DFT results

With r²SCAN, we obtain for Mg<sub>4</sub>Pd<sub>3</sub>Sb<sub>4</sub> in P-43m, no. 215 a shear modulus μ of 31 GPa and a Young's modulus of 81 GPa.
Calculations on MgPt<sub>2</sub>Sn<sub>3</sub> in Pn-3m, no. 224 with r²SCAN yield a shear modulus μ of 45 GPa and a Young's modulus of 119 GPa.
Calculations on CdIn31P31Te in R3m with r2SCAN+rVV10 yield a shear modulus μ of 33 GPa and a Young's modulus of 85 GPa.
Calculations on Rb<sub>2</sub>HgF<sub>4</sub> in Cmce, no. 64 with r2SCAN+rVV10 yield a shear modulus μ of 11 GPa and a Young's modulus of 29 GPa.
Calculations on InGa<sub>2</sub>AlO<sub>6</sub> in C2/m, no. 12 with r²SCAN yield a shear modulus μ of 73 GPa and a Young's modulus of 193 GPa.
Calculations on Li<sub>12</sub>Mo<sub>5</sub>O<sub>20</sub>(AsO<sub>4</sub>) in P1, no. 1 with r²SCAN yield a shear modulus μ of 18 GPa and a Young's modulus of 47 GPa.
With r²SCAN, we obtain for AlTi6O3 in I4mm a shear modulus μ of 80 GPa and a Young's modulus of 206 GPa.
With r2SCAN+rVV10, we obtain for Bi4Sb3Cl21 in R3 a shear modulus μ of 6 GPa and a Young's modulus of 17 GPa.
Calculations on Mn4Fe8Ru2Si4Bi5 in Cmmm with r²SCAN yield a shear modulus μ of 39 GPa and a Young's modulus of 100 GPa.
With r2SCAN+rVV10, we obtain for Y2BiO2 in I4/mmm a shear modulus μ of 38 GPa and a Young's modulus of 99 GPa.
In experiments on BaAl2Si2O8 (C2/c), the Young's modulus is 100 GPa (celsian, ceramic, 298 K, flexural modulus, flexure). With GGA-PBEsol, we obtain for celsian (BaAl<sub>2</sub>Si<sub>2</sub>O<sub>8</sub>) a shear modulus μ of 35 GPa and a Young's modulus of 92 GPa.
With r2SCAN+rVV10, we obtain for La<sub>3</sub>BiTe<sub>3</sub> in R3c, no. 161 a shear modulus μ of 31 GPa and a Young's modulus of 79 GPa.
Calculations on Y<sub>6</sub>Fe<sub>13</sub>Sn in I4/mcm, no. 140 with r²SCAN yield a shear modulus μ of 46 GPa and a Young's modulus of 116 GPa.
With r²SCAN, we obtain for NiIrP in P4/nmm, no. 129 a shear modulus μ of 96 GPa and a Young's modulus of 254 GPa.
Calculations on GeSi7 in R-3m with r²SCAN yield a shear modulus μ of 67 GPa and a Young's modulus of 163 GPa.
Calculations on NaH2S3 in P1 with r2SCAN+rVV10 yield a shear modulus μ of 6 GPa and a Young's modulus of 15 GPa.
With r2SCAN+rVV10, we obtain for Cu<sub>2</sub>ReCl<sub>6</sub> in Pnn2, no. 34 a shear modulus μ of 11 GPa and a Young's modulus of 30 GPa.
Calculations on CaMgSbCl in R-3m, no. 166 with r2SCAN+rVV10 yield a shear modulus μ of 24 GPa and a Young's modulus of 62 GPa.
With r²SCAN, we obtain for Fe<sub>7</sub>Ni<sub>8</sub>Si<sub>8</sub> in F-43m, no. 216 a shear modulus μ of 57 GPa and a Young's modulus of 152 GPa.
Calculations on BiAl2O3F3 in P6_3cm with r2SCAN+D4 yield a shear modulus μ of 43 GPa and a Young's modulus of 108 GPa.
With r2SCAN+U, we obtain for Y2HgMn4Te4O24 in P1 a shear modulus μ of 55 GPa and a Young's modulus of 143 GPa.
Calculations on Rb<sub>2</sub>CuZn<sub>2</sub>Ga<sub>2</sub>AlS<sub>8</sub> in Cc, no. 9 with r²SCAN yield a shear modulus μ of 23 GPa and a Young's modulus of 59 GPa.
In experiments on Sm2O3 (Ia-3), the Young's modulus is 183 GPa (cubic). In experiments on Sm2O3 (C2/m), the shear modulus is 54.8 GPa (polycrystal, room-temperature moduli extrapolated linearly to zero porosity). With r²SCAN, we obtain for Sm<sub>2</sub>O<sub>3</sub> in Ia-3, no. 206 a shear modulus μ of 58 GPa and a Young's modulus of 152 GPa.
With r²SCAN, we obtain for PrRhS<sub>3</sub> in Pnma, no. 62 a shear modulus μ of 43 GPa and a Young's modulus of 112 GPa.